compound & symmetry & case & theory & remark & electron work function [eV] & experiment \\
\hline
orthorhombic Co$_3$Ni & Pmmn, No. 59 & (100)-oriented surface, film 11.9 angstroms in thickness & r2SCAN+rVV10 & - & 5.1 & - \\
As$_2$EuRu$_2$ & - & (101) surface slab, t ≈ 8 Å, outermost As atoms replaced with Sb & PBEsol & - & 4.6 & - \\
tetragonal MgRh$_2$Ta & I4/mmm, No. 139 & (100)-oriented surface, film 4.2 angstroms in thickness & r2SCAN & - & 4.3 & - \\
tetragonal Ga$_3$NbTi$_4$ & I4/mmm, No. 139 & (100)-oriented surface, film 10.9 angstroms in thickness & r2SCAN+SOC & - & 4.5 & - \\
tetragonal LaRhSn$_3$ & I4mm, No. 107 & (100)-oriented surface, film 9.5 angstroms in thickness & PBEsol & - & 4.2 & - \\
orthorhombic AlZnZr$_2$ & Amm2, No. 38 & (010)-oriented surface, film 10.1 angstroms in thickness & r2SCAN+rVV10+SOC & - & 3.4 & - \\
4H(a)-tantalum diselenide & - & freestanding sheet, N = 4 layers & GAM & doubtful: the cells may differ in a second way, such as a distortion that only some of them made, so their differences needn't come from the stated change & 5.3 & TaSe2 (P63/mmc): work function = 5.5 eV (film, 4 layers, in-situ ultraviolet photoemission) \\
rhombohedral CoNiSn$_4$ & R-3m, No. 166 & (11-20)-oriented surface, film 6.5 angstroms in thickness & LDA & - & 4.7 & - \\
orthorhombic NiPt$_3$ & Pmmm, No. 47 & (110)-oriented surface, film 8.8 angstroms in thickness & HSE12 & - & 5.2 & - \\
Hf2Co3Ge & P63/mmc & (10-10) surface, 8.6 Å film & PBEsol & - & 4.1 & - \\
BaGa2Ge2 & I4/mmm & (100) surface, 4.5 Å film & HSE12s & - & 3.6 & - \\
tetragonal Al$_5$RhRu$_4$ & P4/m, No. 83 & (101)-oriented surface, film 10.8 angstroms in thickness & N12 & - & 4.0 & - \\